First-principles data

Compound & Space group & System & Theory & Remark & Result & experiment \\
\hline
CdSmCsTe₃ & Cmcm & - & HSE & without spin-orbit coupling & N_v*K* (electrons, HSE06) 1.7; smallest principal electron effective mass (HSE06) 0.24 m_0; effective mass m* of electrons along the axis of largest mass from the HSE06 hybrid functional 1.99 m_0; smallest HSE06 direct gap between the first and second conduction bands near the band edge 0.16 eV; assured HSE06 conduction-band complexity factor 1.7; assured DOS mass m_d* for electrons from HSE06 0.78 m_0 & - \\
GaAgGeSe₄ & I4̄ & - & r²SCAN+rVV10 & - & V/N 24.8 Å³/atom & - \\
GaZn₂Ta & P4/mmm & - & r²SCAN & - & V/N 14.8 Å³/atom & - \\
ReTeS & F-43m & - & r²SCAN+rVV10 & - & V/N 21.3 Å³/atom & volume 21.19 Å³/atom (diffraction) \\
K8Bi3Ta5O24 & R3m & - & HSE & - & crystallographic density D_x 7.00 g/cc; energy relative to competing phases 34 meV per atom & - \\
BeZnSi₂N₄ & I4̄ & - & DD-r²SCANH with spin-orbit coupling & - & calculated energy gap 5.64 eV & - \\
Sc2O & I41/amd & - & r²SCAN & - & r2SCAN resistivity of a square wire of width 8 nm at 300 K 55.6 μΩ-cm & - \\
Al₆SrBa₂Si₂O₁₆ & C2 & - & HSE & - & calculated minimum direct energy gap 6.04 eV; calculated SOC-corrected band gap 5.92 eV & - \\
zeta-vanadium pentoxide & C2/m & temperature: 300 & HSE & - & lattice thermal cond. κ_latt ∥ c (T = 300 K, HSE06, Boltzmann eq.) 3.71 W/(m·K) & V2O5 (Pmmn): thermal conductivity 4.4 W/(m K) (298 K) \\
Ir₃La₆O & Cmc2₁ & - & r²SCAN & - & unscreened plasma frequency ω_p from the r²SCAN functional 1.51 eV; r2SCAN resistivity of a square wire of width 8 nm at 300 K 244.9 μΩ-cm; r2SCAN electron-phonon resistivity at 77 K in the Ziman approximation 52.02 μΩ-cm; Drude momentum relaxation time at T = 300 K calculated with r²SCAN 9.0 fs; phonon-limited TCR at 300 K 0.343 % per K; ρ_max/ρ_min over crystal directions in r2SCAN 1.34 & - \\
CuBe4O5 & C2 & - & r²SCAN+U & - & crystallographic density D_x 3.90 g/cc; energy relative to competing phases 130 meV per atom & - \\
lithium gallate (LiGaO₂) & P4₁2₁2 & - & a calculation of effective masses (r²SCAN on HSE06's structure, without spin-orbit coupling) & - & energy separation between the CBM and the opposite-spin conduction band edge 0.00 eV; energy separation to the next conduction band at the CBM 3.57 eV; minimum VB1–VB2 splitting over states near the VBM 0.00 eV; smallest principal effective mass of holes 2.20 m_0; hole effective mass in the heaviest direction 4.31 m_0; magnitude of the exchange splitting of the valence band edge 0.00 eV & - \\
Pd₂Mg₃La & P6/mmm & - & r²SCAN & - & V/N 21.3 Å³/atom & - \\
MnMg₄Te₄S & I4̄ & - & r²SCAN+rVV10 & - & heat of formation -1.03 eV per atom & - \\
ZnRuGdB₆ & Pbam & - & r²SCAN & - & elastic shear modulus 148 GPa; Young's modulus E 359 GPa & - \\
Zn3Ga4N6 & Pnnm & (010) surface & r²SCAN & - & ionization potential 5.37 eV & - \\
NaLaSn₂P₄S₁₂ & P1 & - & r²SCAN & - & bulk modulus 25 GPa & - \\
Zn₂MgNF₃ & P4/mmm & - & r²SCAN & - & bulk modulus 131 GPa & - \\
InPdZrLi & F4̄3m & - & HSE & - & heat of formation -0.69 eV per atom & - \\
KPbLaSn2Te5 & R3m & temperature: 300 & Boltzmann equation in r²SCAN+rVV10 & - & isotropic average of the lattice thermal conductivity tensor at 300 K (Boltzmann transport, r2SCAN meta-GGA) 1.04 W/(m·K); worst-direction phonon thermal conductivity k_ph at 300 K (Boltzmann transport, r2SCAN) 0.66 W/(m·K); κ_L anisotropy (max/min) at 300 K from the r²SCAN phonon BTE 1.85; ⟨Γ/ω⟩ (phonon BTE, r2SCAN, 300 K) 2.29 %; fractional contribution of intermode tunnelling to κ_ph at T = 300 K from the phonon Boltzmann equation in r2SCAN 15.23 % & - \\
In₂HgO₂IBr₂ & P1̄ & - & r²SCAN+rVV10 with the gap of HSE06, with independent particles & - & thin-film extinction coefficient (k) at λ = 193 nm 0.82; refractive index n of the film at 193 nm 1.77 & - \\
ordered Sr₀.₅Ca₀.₅O & R3̄m & - & r²SCAN & - & heat of formation -3.07 eV per atom & - \\
Sn₃Sr & R3̄m & - & r²SCAN & - & heat of formation -0.39 eV per atom & - \\
ordered Ge₀.₅Si₃.₅As₃ & C2/m & - & r²SCAN0 & - & net magnetization 0.00 μB/atom & - \\
MoTa & Cmmm & - & r²SCAN & - & crystallographic density D_x 13.80 g/cc; energy relative to competing phases -13 meV per atom; atomisation energy per atom 7.00 eV per atom; DOS(E_F) 0.54 per eV per atom & - \\
PtS & P42/m & - & r²SCAN & - & highest principal lattice thermal conductivity (LTC) at 300 K from an r2SCAN phonon BTE calculation 33.16 W/(m·K) & - \\
PdMg₂ & P6₂22 & (101̄1) slab & r²SCAN & - & E_vac − E_F 3.38 eV & - \\
TaAlZn₂N₄ & Pna2₁ & - & HSE & - & heat of formation -0.82 eV per atom & - \\
Al₂TaHf₃C₂ & P3m1 & - & r²SCAN & - & net magnetization 0.00 μB/atom & - \\
germanium dioxide (GeO₂) & I4/m & - & B3LYP & - & heat of formation -1.59 eV per atom & GeO2 (hexagonal, P3121): formation enthalpy -551 kJ/mol (298 K) \\
LiCsS & P4/nmm & - & r²SCAN & - & heat of formation -1.38 eV per atom & - \\
BaSr2V2O8 & R-3m & - & HSE & - & calculated minimum direct energy gap 5.57 eV; crystallographic density D_x 4.75 g/cc; energy relative to competing phases 2 meV per atom & - \\